Crystal; Symmetry; Case; Functional; Remark; Result; observed
vacancy-ordered double perovskite cesium titanium(IV) chloride; -; Br_Cl, 1 in 24; DFT (PBEsol); -; "lattice constant a 10.20 Å; mean distance from the doped site to its nearest neighbour 2.520 Å; change in volume per atom 0.680 %"; -
hexagonal ordered Si0.5Ge0.5; P-6m2; Ga_Si (next to 4 Si), 1 in 36; DFT (PBE); -; "lattice constant a 3.947 Å; lattice constant c 13.06 Å; mean distance from the doped site to its 4 nearest neighbours 2.424 Å; change in volume per atom 0.152 %"; -
tetragonal Fe3Co5Pt2; P4/mmm; Ni_Co (8-fold site), 1 in 20; DFT (PBE); -; "lattice constant a 2.798 Å; lattice constant c 15.72 Å; mean distance from the doped site to its 8 nearest neighbours 2.470 Å; change in volume per atom 0.071 %"; -
orthorhombic WMoGeSi3; Amm2; -; DFT (PBEsol); -; "lattice constant a 4.566 Å; lattice constant b 4.562 Å; lattice constant c 7.914 Å; density 8.797 g/cm³; mean distance to the nearest neighbour 2.606 Å; shortest distance between two atoms 2.583 Å"; -
elemental silicon-II; -; As_Si, 1 in 32; DFT (PBE); -; "lattice constant a 4.806 Å; lattice constant c 2.685 Å; mean distance from the doped site to its 6 nearest neighbours 2.642 Å; change in volume per atom 1.045 %"; -
hexagonal NbWS4; P-6m2; Sb_S (next to 3 Nb), 6.25% Sb; PBE+D3(BJ); -; "lattice constant a 3.192 Å; lattice constant c 12.46 Å; mean distance from the doped site to its 3 nearest neighbours 2.926 Å; change in volume per atom 1.878 %"; -
orthorhombic TiSiO4 (titanium orthosilicate); Cmmm; -; DFT (PBE); -; "lattice constant a 6.283 Å; lattice constant b 6.350 Å; lattice constant c 2.801 Å"; -
hexagonal close-packed magnesium metal; -; Li_Mg, 1 in 36; DFT (PBEsol); doubtful: the k-mesh, or the interpolation on it, may be too coarse; "lattice constant a 3.181 Å; lattice constant c 5.111 Å"; -
cubic Si7C; P-43m; N_Si (next to 1 C), 1 in 28; DFT (PBEsol); -; "lattice constant a 5.136 Å; mean distance from the doped site to its nearest neighbour 1.783 Å; change in volume per atom -1.879 %"; -
pretulite (scandium orthophosphate); -; -; r2SCAN meta-GGA; -; "lattice constant a 6.592 Å; lattice constant c 5.803 Å"; a = 6.573, c = 5.792 Å (powder X-ray diffraction)
monoclinic Sn2GeSe6; C2/m; -; PBE+D3(BJ); -; "lattice constant a 13.66 Å; lattice constant b 3.767 Å; lattice constant c 8.876 Å; density 5.878 g/cm³; mean distance to the nearest neighbour 2.651 Å; β of the conventional cell 104.2 °"; -
Fe; I4/mmm; Cu substituting for Fe, 1 in 32; DFT (PBE); -; "lattice constant a 2.426 Å; lattice constant c 3.685 Å; mean distance from the doped site to its 12 nearest neighbours 2.519 Å; change in volume per atom 0.642 %"; -
Fe2PtNi9; P4/mmm; Cu substituting for Ni (site 1 of 4), 11.1% Cu; DFT (PBEsol); -; "lattice constant a 3.538 Å; lattice constant c 10.59 Å; mean distance from the doped site to its 12 nearest neighbours 2.497 Å; change in volume per atom 0.770 %"; -
Zr2N2ClBr; -; Ta_Zr (site 1 of 2) in a sheet, 1 in 8; DFT (PBE); -; "lattice constant a 3.643 Å; height between the outermost atoms 6.378 Å; mean distance from the doped site to its 4 nearest neighbours 2.028 Å; change in area per atom -0.229 %"; -
trigonal In2GaP3; P3m1; Hg_In (site 2 of 2), 1 in 8; DFT-LDA; -; "lattice constant a 4.003 Å; lattice constant c 9.929 Å; mean distance from the doped site to its 4 nearest neighbours 2.483 Å; change in volume per atom -0.437 %"; -
fluorite-type AuGa2; -; -; r2SCAN meta-GGA; -; "lattice constant a 6.105 Å; density 9.821 g/cm³; mean distance to the nearest neighbour 2.643 Å; mean distance from Ga to its 4 nearest neighbours 2.643 Å"; a = 6.095 Å (cubic)
rhombohedral Al2NP; R-3m; C_N, 25% C; r2SCAN meta-GGA; -; "lattice constant a 3.135 Å; lattice constant c 16.61 Å; mean distance from the doped site to its 6 nearest neighbours 2.099 Å; change in volume per atom -0.026 %"; -
monoclinic ordered Ga0.5Al1.5O3; Cm; P_O (site 1 of 6), 1 in 18; DFT (PBEsol); -; "lattice constant a 11.97 Å; lattice constant b 2.980 Å; lattice constant c 5.861 Å; mean distance from the doped site to its 3 nearest neighbours 2.314 Å; change in volume per atom 4.090 %"; -
δ-titanium dihydride; Fm-3m; Nb_Ti, 1 in 8; DFT (PBE); -; "lattice constant a 4.442 Å; mean distance from the doped site to its 8 nearest neighbours 1.951 Å; change in volume per atom 1.331 %"; -
orthorhombic Ir5CoAl6; Cmmm; -; DFT (PBE); -; "lattice constant a 4.241 Å; lattice constant b 12.73 Å; lattice constant c 5.971 Å; density 12.18 g/cm³; mean distance to the nearest neighbour 2.563 Å; shortest distance between two atoms 2.544 Å"; -
hexagonal La5Sb3; P6_3/mcm; -; DFT (PBEsol); -; "lattice constant a 9.446 Å; lattice constant c 6.538 Å"; a = 9.42, c = 6.62 Å (D8_8)
tetragonal RbCuTe; P4/nmm; Zn_Cu, under +1% of biaxial strain in the (001) plane, 25% Zn; DFT (PBE); -; "lattice constant a 4.769 Å; lattice constant c 8.075 Å; mean distance from the doped site to its 4 nearest neighbours 2.821 Å; change in volume per atom 0.127 %"; -
rhombohedral In2AlGaS6; R3; -; DFT (PBEsol); -; "lattice constant a 6.331 Å; lattice constant c 16.92 Å"; -
monoclinic ordered MoS1.5Se0.5; C2/m; -; r2SCAN+D3(BJ); -; "lattice constant a 25.66 Å; lattice constant b 3.201 Å; lattice constant c 5.541 Å; density 5.476 g/cm³; mean distance to the nearest neighbour 2.419 Å; β of the conventional cell 102.0 °"; -